Simulation summary

| Compound | Space group | System | Functional | Remark | Result | lab value |
|---|---|---|---|---|---|---|
| MoRuGe2 | P21 | - | r2SCAN meta-GGA | - | calculated band gap 0.00 eV | - |
| rhombohedral NbTi3C4 | R-3m | Cl on the C site (next to 6 Ti), substitution level 1/16 | DFT-LDA | - | DOS within ~0.4 eV of EF 0.310 states/eV per atom | - |
| TaNbO5 | Pmc21 | - | MACE-MPA-0 (machine-learned potential) | doubtful: it relaxed to a cell whose proportions differ from the given one's by over 8% | shear modulus (VRH average) 19.75 GPa; E_VRH 50.16 GPa; enthalpy of mixing ΔH_mix from the Pbam end members Ta2O5 and Nb2O5 0.259 meV/atom | - |
| In3P2Sb | I-4m2 | (100) surface, 8.6 Å film | DFT (PBEsol) | - | ionization energy 4.72 eV | - |
| monoclinic PdPt7Se8 | Pm | - | DFT (PBEsol) | - | D_calc 11.21 g cm⁻³; mean distance to the closest neighbouring atom 2.430 angstrom; a-axis lattice constant 6.703 angstrom; lattice parameter b 6.919 angstrom; lattice parameter c 6.718 angstrom; lattice angle β of the conventional cell 90.10 degrees | - |
| cubic AlSb | - | - | PET-OMat-S (machine-learned potential) | - | cell volume per atom 30.2 Å3/atom | volume = 28.86 Å³/atom (diffraction) |
| orthorhombic TiTaSi4 | Amm2 | (010) facet, 3.5 Å thin film | r2SCAN meta-GGA | - | E_vac − EF 4.72 eV | - |
| NiAg | Pm-3m | (110) surface, 12.7 Å film | DFT (PBE) | - | DOS within ~0.2 eV of EF 1.367 states/eV per atom; maximum site-projected spin moment 0.514 Bohr magnetons | - |
| Ta2PdSe6 | C2/m | - | PBE+D3(BJ) | - | DOS(EF) 0.189 states/eV per atom | - |
| Ge4SSeTe2 | P21/m | sheet, 2 layers | HSE06 hybrid DFT | - | calculated band gap 1.02 eV | - |
| La2Al3In | Pmm2 | Ge substituting for Al (next to 3 Al), 1 in 12 | r2SCAN meta-GGA | - | DOS within ~0.4 eV of EF 0.516 states/eV per atom | - |
| rhombohedral NiPt | R-3m | - | DFT (PBE) | - | magnetic moment per atom 0.49 μB per atom | Ni0.5Pt0.5 (alloy, Fm-3m): saturation moment per atom = 0.22 μB (average moment per atom) |